Simulation summary

r2SCAN+U run on CoGe4O10 in P42/mnm finished: formation energy from the elements = -1.70 eV atom⁻¹
r²SCAN run on BaYAgSe₃ in Cmcm, No. 63 finished: formation energy from the elements = -1.81 eV atom⁻¹
r²SCAN run on NiBi3 in Pnma finished: formation energy from the elements = 0.03 eV atom⁻¹ [observed: formation enthalpy -8.001 kJ/mol (298.15 K, solution calorimetry in liquid Bi)]
r2SCAN+rVV10 run on NaBa₂La₅Zn₁₆Al₈ in P4/mmm, No. 123 finished: formation energy from the elements = -0.41 eV atom⁻¹